According to HSE06, tetragonal ordered In0.25Ga0.5Al0.25Sb [#82] (remark: without LO-TO splitting) has a highest phonon wavenumber at q = 0 (without LO–TO splitting) of 305 1/cm.

At the HSE06 level, triclinic B3 K1 S5 [#1] (-1.2% [010] uniaxial strain) (remark: without LO-TO splitting) shows a highest phonon wavenumber at q = 0 (without LO–TO splitting) of 991 1/cm.

At the PBEsol level, tetragonal Al1 As1 In2 P2 [#119] (remark: doubtful) shows an orientationally averaged electronic relative permittivity εr,∞ of 11.22 and a mean long-wavelength refractive index of 3.350.

According to rMS-RPBEl, hexagonal In1 Lu1 Zn1 [#189] (remark: doubtful) has a density of states within about 0.2 eV of the Fermi energy of 0.387 states/eV per atom.

At the PBEsol level, orthorhombic Ca2 Ge1 Se4 [#40] shows a bulk modulus B0 of 35 GPa.

According to r2SCAN+rVV10, orthorhombic Ge1 Mn2 Se4 [#65] (remark: not the ground state) has a density of states within about 0.2 eV of the Fermi energy of 0.226 states/eV per atom and a maximum atom-resolved spin moment of 4.330 μB.

At the LDA level, Zn4Se3Te [I-42m] shows a calculated band-gap energy of 1.00 eV.

At the PBEsol level, rhombohedral ordered PbGe0.5Si3.5 [#160] shows a formation enthalpy of 0.27 eV per atom.

At the GLLB-SC level, trigonal O2 Se1 Y2 [#164] shows a calculated minimum direct band gap of 4.368 eV.

At the r2SCAN level, trigonal Mo1 Si2 Ti3 [#164] (in the unit cell of Ti3MoAl2) shows a room-temperature resistivity of 81.6 micro-ohm cm.

According to HSE06, trigonal Cu2 In1 La1 O4 [#164] (ε_biax = +3% in the (0001) plane) (remark: without LO-TO splitting) has a highest phonon wavenumber at q = 0 (without LO–TO splitting) of 704 1/cm.

At the rev-vdW-DF2 level, monoclinic Lu1 Se4 Ta1 [#13] shows an effective mass of electrons of 1.34 m_e.

At the r2SCAN level, rhombohedral ordered BeMgSe1.5Te0.5 [#160] shows a calculated minimum direct band gap of 1.742 eV.

At the r2SCAN level, MnP-type NiGe (ε_biax = +1.6% in the (010) plane) shows a minimum optical phonon frequency ω_min at the Γ point (imaginary modes negative) of 107.0 1/cm.

According to HSE06, Lu2FeZnO6 [R-3] has a volume per atom of 10.8 Å³/atom.

At the HSE06 level, cubic Ag3 F1 O4 S1 [#215] (-3% [110] uniaxial strain, lateral dimensions fixed) shows a calculated minimum direct band gap of 3.766 eV, a total energy per atom referenced to zero strain of 3.041 meV atom⁻¹ and an axial stress under uniaxial loading (tensile positive) of -2.354 GPa.

At the BEEF-vdW level, CuPt-ordered In0.5Ga0.5P [#160] (ε_biax = +3% in the (10-10) plane) shows a volume per atom of 24.9 Å³/atom.

At the r2SCAN level, orthorhombic ordered AgCuAl2.5In1.5 [#42] shows a density of states within about 0.4 eV of the Fermi energy of 0.286 states/eV per atom, an ω_max(Γ) of the simulation cell of 277.1 1/cm and an E_mix (ref. AgCuIn4 and AgCuAl4, both P4/mmm) of 57.50 meV atom⁻¹.

According to GAM, hexagonal K1 Si1 Tl1 [#187] has a density of states within about 0.2 eV of the Fermi energy of 0.098 states/eV per atom, a Hill shear modulus of 13.67 GPa, an E_Hill of 33.90 GPa, an elastic stiffness coefficient c11 of 70.29 GPa, an elastic stiffness coefficient c12 of 21.89 GPa and an elastic stiffness coefficient c13 of 1.77 GPa.

At the PBEsol level, tetragonal Ir1 O2 [#136] (+2% [110] uniaxial strain, lateral dimensions fixed) shows a density of states within about 0.2 eV of the Fermi energy of 0.491 states/eV per atom, an orientationally averaged unscreened plasma frequency of 3.806 eV, a directionally averaged resistivity–mean free path product of 12.33 10⁻¹⁶ Ω m², a total energy per atom referenced to zero strain of 6.692 meV atom⁻¹ and an axial stress under uniaxial loading (tensile positive) of 9.863 GPa.

According to r2SCAN, cubic Al1 O1 Sc3 [#221] has a formation enthalpy of -1.59 eV per atom.

According to r2SCAN+D3(BJ), tetragonal Br1 Cl1 O2 Sr2 Zn1 [#107] has an effective mass of electrons of 0.38 m_e.

According to MACE-MPA-0 (machine-learned potential), orthorhombic Ba1 Lu4 O8 Pb1 [#38] has a Debye temperature from elastic constants of 317.0 K.

According to HSE06, trigonal Al1 As2 Ga5 Sb4 [#156] has a calculated minimum direct band gap of 0.221 eV, a Hill shear modulus of 36.76 GPa, an E_Hill of 91.06 GPa, an elastic stiffness coefficient c11 of 111.2 GPa, an elastic stiffness coefficient c12 of 33.68 GPa and an elastic stiffness coefficient c13 of 27.52 GPa.

According to PBEsol, orthorhombic Al3 As1 P2 [#44] has a harmonic mean of the directional hole effective masses of 0.352 m_e, a Hill shear modulus of 43.84 GPa, an E_Hill of 111.6 GPa, a Poisson's ratio (Hill) of 0.273 and a hardness (Vickers, empirical estimate) of 6.619 GPa.

At the HSE06 level, LaSn2 [I41/amd] (remark: without LO-TO splitting) shows a highest phonon wavenumber at q = 0 (without LO–TO splitting) of 174 1/cm.

At the r2SCAN level, LaSeO3Cl [P21/m] shows a length of lattice vector a of 5.707 angstrom, a cell parameter along the b axis of 7.354 angstrom, a c of 6.767 angstrom, a density of 3.532 g/cc, a mean nearest-neighbor separation of 1.996 angstrom and a lattice angle β of the conventional cell of 93.98 deg.

According to MACE-MPA-0 (machine-learned potential), tetragonal Cu1 Ni1 V2 [#123] (remark: without LO-TO splitting) has a highest phonon wavenumber at q = 0 (without LO–TO splitting) of 233 1/cm.

At the GW (G0W0@HSE06) level, monoclinic Ca4 F4 S1 Se1 [#12] shows a calculated band-gap energy of 5.48 eV.

As measured, unstrained Co (P63/mmc) has an ordered moment of 1.71 μB (powder, for Co). At the LDA (VWN) level, hcp Co [P63/mmc] (+1.5% shear strain between [1-100] and [0001]) shows a density of states within about 0.2 eV of the Fermi energy of 0.887 states/eV per atom, a ⟨vF⟩ of 3.390 10⁵ m/s, a spin polarization near EF of -57.22 % and a maximum atom-resolved spin moment of 1.593 μB.

As measured, NaN3 (R-3m) has a refractive index of 1.52 (along c). At the G0W0+BSE level, rhombohedral NaN3 shows an EB of the lowest-lying direct exciton of 4.024 eV and a refractive index at 589 nm including excitonic effects of 1.568.

According to r2SCAN+D3(BJ)-ATM, Cs2RbTlCl4 [I4/mmm] has a volume per atom of 38.3 Å³/atom.